{"formula": "Cd3SeTe2", "sg": "P-3m1", "case": "at 1 GPa", "xc": "WC", "remark": "doubtful", "DOS within ~0.2 eV of EF [states/eV per atom]": 0.352}
{"formula": "BiLiF₆", "sg": "R3̄, No. 148", "xc": "PBEsol", "average volume per atom [Å3/atom]": 13.6, "experimental value": "volume 13.55 Å³/atom (diffraction)"}